Zn2Ge2P3Sb [C2]
functional: PET-OMat-S+D3(BJ) (machine-learned potential)
shear modulus (Hill average): 41.18 GPa
Young's modulus (Hill average): 103.6 GPa
Poisson's ratio (Hill average): 0.258
longitudinal speed of sound in a polycrystal: 5.174 km/s
transverse speed of sound in a polycrystal: 2.957 km/s
elastic Debye temperature: 351.1 K

LiTi2Ir3 [P4/mmm]
functional: SevenNet-l3i5 (machine-learned potential)
shear modulus (Hill average): 58.91 GPa
Young's modulus (Hill average): 163.0 GPa
elastic constant C11: 257.5 GPa
elastic constant C12: 212.7 GPa
elastic constant C13: 210.9 GPa
elastic constant C33: 325.8 GPa

hexagonal MgCuZn<sub>2</sub> intermetallic [P6<sub>3</sub>/mmc, hexagonal]
functional: PET-MAD-S 1.6 (machine-learned potential)
shear modulus (Hill average): 31.28 GPa
Young's modulus (Hill average): 82.62 GPa
elastic constant C11: 127.6 GPa
elastic constant C12: 86.25 GPa
elastic constant C13: 35.81 GPa
elastic constant C33: 127.9 GPa

trigonal ordered AlTlTe<sub>0.5</sub>Se<sub>1.5</sub> [P3m1, trigonal]
functional: MACE-MPA-0 (machine-learned potential)
shear modulus (Hill average): 17.72 GPa
Young's modulus (Hill average): 45.86 GPa
elastic constant C11: 66.89 GPa
elastic constant C12: 26.41 GPa
elastic constant C13: 25.19 GPa
elastic constant C33: 49.88 GPa

cubic MnNi<sub>7</sub> intermetallic [Fm-3m, cubic]
functional: SevenNet-0 (machine-learned potential)
shear modulus (Hill average): 72.44 GPa
Young's modulus (Hill average): 194.8 GPa
elastic constant C11: 271.5 GPa
elastic constant C12: 177.3 GPa
elastic constant C44: 96.67 GPa
Poisson's ratio (Hill average): 0.344

orthorhombic AgAuCu<sub>2</sub>Si<sub>4</sub>Sr<sub>2</sub> [C222, orthorhombic]
functional: MACE-MPA-0 (machine-learned potential)
shear modulus (Hill average): 40.67 GPa
Young's modulus (Hill average): 103.8 GPa
highest zone-centre vibration of the computed cell: 364.9 cm⁻¹
energy of mixing from SrAuCuSi2 and SrAgCuSi2 in the I-4m2 structure: -1.519 meV/atom
Poisson's ratio (Hill average): 0.275
longitudinal speed of sound in a polycrystal: 4.581 km/s

half-Heusler TaCoSn [F-43m]
functional: PET-OMAD-S (machine-learned potential)
shear modulus (Hill average): 79.38 GPa
Young's modulus (Hill average): 205.6 GPa
elastic constant C11: 308.9 GPa
elastic constant C12: 96.66 GPa
elastic constant C44: 65.27 GPa
Poisson's ratio (Hill average): 0.295

trigonal barium vanadium zinc fluoride BaVZnF<sub>6</sub> [P312, trigonal]
functional: MACE-MPA-0+D3(BJ) (machine-learned potential)
shear modulus (Hill average): 18.51 GPa
Young's modulus (Hill average): 50.39 GPa
elastic constant C11: 92.86 GPa
elastic constant C12: 56.95 GPa
elastic constant C13: 47.02 GPa
elastic constant C33: 69.12 GPa

L12 Ti3Al [Pm-3m]
functional: PET-OMAD-S (machine-learned potential)
shear modulus (Hill average): 44.87 GPa
Young's modulus (Hill average): 117.6 GPa
energy relative to the P63/mmc structure: 18.31 meV/atom
Poisson's ratio (Hill average): 0.311
longitudinal speed of sound in a polycrystal: 6.097 km/s
transverse speed of sound in a polycrystal: 3.194 km/s
observed: Ti3Al (P63/mmc): shear modulus = 59 GPa, Young's modulus = 145 GPa (polycrystal, 298 K, stoichiometric binary), Poisson's ratio = 0.31 (polycrystal, 298 K)

CaLaZnSbO6 [Cm]
functional: SevenNet-0+D3(BJ) (machine-learned potential)
shear modulus (Hill average): 45.66 GPa
Young's modulus (Hill average): 123.3 GPa
Poisson's ratio (Hill average): 0.350
longitudinal speed of sound in a polycrystal: 5.694 km/s
transverse speed of sound in a polycrystal: 2.735 km/s
elastic Debye temperature: 393.8 K

orthorhombic Ca<sub>3</sub>SeTe<sub>2</sub> [Immm, orthorhombic]
functional: SevenNet-l3i5 (machine-learned potential)
shear modulus (Hill average): 19.58 GPa
Young's modulus (Hill average): 50.19 GPa
Poisson's ratio (Hill average): 0.282
longitudinal speed of sound in a polycrystal: 3.958 km/s
transverse speed of sound in a polycrystal: 2.181 km/s
elastic Debye temperature: 231.5 K

AgHg2GaS4 [I-42m]
functional: LDA
shear modulus (Hill average): 18.83 GPa
Young's modulus (Hill average): 51.91 GPa
elastic constant C11: 87.28 GPa
elastic constant C12: 65.34 GPa
elastic constant C13: 63.38 GPa
elastic constant C33: 82.88 GPa

trigonal indium gallium aluminum antimonide InGaAlSb<sub>3</sub> [P3m1, trigonal]
functional: PBEsol
shear modulus (Hill average): 25.51 GPa
Young's modulus (Hill average): 65.10 GPa
elastic constant C11: 85.56 GPa
elastic constant C12: 31.43 GPa
elastic constant C13: 26.89 GPa
elastic constant C33: 94.49 GPa

hexagonal barium platinum sulfide BaPtS [P6<sub>3</sub>/mmc, hexagonal]
functional: PET-OMAD-S (machine-learned potential)
shear modulus (Hill average): 37.20 GPa
Young's modulus (Hill average): 96.61 GPa
elastic constant C11: 153.4 GPa
elastic constant C12: 79.07 GPa
elastic constant C13: 38.42 GPa
elastic constant C33: 118.5 GPa

tetragonal Sc<sub>3</sub>RhNi<sub>2</sub> intermetallic [P4/mmm, tetragonal]
functional: SevenNet-l3i5 (machine-learned potential)
shear modulus (Hill average): 31.86 GPa
Young's modulus (Hill average): 87.93 GPa
elastic constant C11: 171.9 GPa
elastic constant C12: 99.80 GPa
elastic constant C13: 98.21 GPa
elastic constant C33: 162.8 GPa

monoclinic BaIn<sub>2</sub>Se<sub>2</sub>Te<sub>2</sub> [C2, monoclinic]
functional: BEEF-vdW
shear modulus (Hill average): 12.00 GPa
Young's modulus (Hill average): 30.11 GPa
highest zone-centre vibration of the computed cell: 204.1 cm⁻¹
energy of mixing from BaIn2Te4 and BaIn2Se4 in the I422 structure: 11.98 meV/atom
Poisson's ratio (Hill average): 0.254
longitudinal speed of sound in a polycrystal: 2.687 km/s